First-principles data

| Crystal | Space group | Case | observed | Functional | Remark | Result |
|---|---|---|---|---|---|---|
| RhAsS | Pca21 | - | - | DFT (r2SCAN) | - | temperature coefficient of the conduction band edge at 300 K (fixed lattice) -0.11 meV/K; CBM ZPR (fixed lattice) -22 meV; CBM renormalization at 300 K without thermal expansion -42 meV |
| NaLi3Si6 | Pnma | at 600 K | - | DFT (r2SCAN) | - | cubic force at classical thermal amplitudes (% of harmonic) 29; four-phonon share of heat-carrying phonon scattering in per cent 16; coherence contribution to lattice thermal conductivity in percent 30 |
| monoclinic barium silver bismuth selenide (BaAgBiSe<sub>3</sub>) | P2<sub>1</sub>/m | at a temperature of 300 K | - | r²SCAN+rVV10 | - | 50% quantile of the κ<sub>L</sub>-weighted phonon frequency distribution 23 cm^-1; 90% quantile of the κ<sub>L</sub>-weighted phonon frequency distribution 73 cm^-1 |
| orthorhombic cesium lithium vanadium oxide (Cs<sub>2</sub>LiVO<sub>4</sub>) | Cmc2<sub>1</sub> | - | - | DFT (r2SCAN) | - | maximum energy harvesting figure of merit 0.23 GPa |
| monoclinic zirconium tin sulfide (Zr<sub>3</sub>Sn<sub>2</sub>S<sub>8</sub>) | C2/m | hole carriers | - | HSE06 + spin-orbit coupling | - | maximum S²σ/τ at 300 K 7.9 ×10¹⁰ W/(m K² s); maximum S²σ/τ at 600 K 22 ×10¹⁰ W/(m K² s); maximum S²σ/τ at 900 K 35 ×10¹⁰ W/(m K² s) |
| tetragonal barium molybdate (BaMoO<sub>4</sub>) | I4<sub>1</sub>/amd | - | BaMoO4 (I41/a): highest zone-centre phonon = 892 cm⁻¹ (spontaneous Raman) | DFT (r2SCAN) | without LO-TO splitting | highest-frequency Γ mode without LO–TO splitting 924 cm^-1 |
| cubic calcium copper oxide (CaCu<sub>3</sub>O<sub>4</sub>) | Pm-3n | - | - | DFT (r2SCAN) | - | lattice vibrational free energy at 50 K 59 meV atom⁻¹; lattice vibrational free energy at 100 K 58 meV atom⁻¹; lattice vibrational free energy at 200 K 50 meV atom⁻¹; lattice vibrational free energy at 298 K 34 meV atom⁻¹; lattice vibrational free energy at 600 K -54 meV atom⁻¹; lattice vibrational free energy at 1000 K -227 meV atom⁻¹ |
| ZrRh3B | Pm-3m | - | - | HSE06 + spin-orbit coupling | - | Seebeck coefficient S of the undoped material at 300 K -11 uV/K; Seebeck coefficient S of the undoped material at 600 K -12 uV/K; Seebeck coefficient S of the undoped material at 900 K 0 uV/K |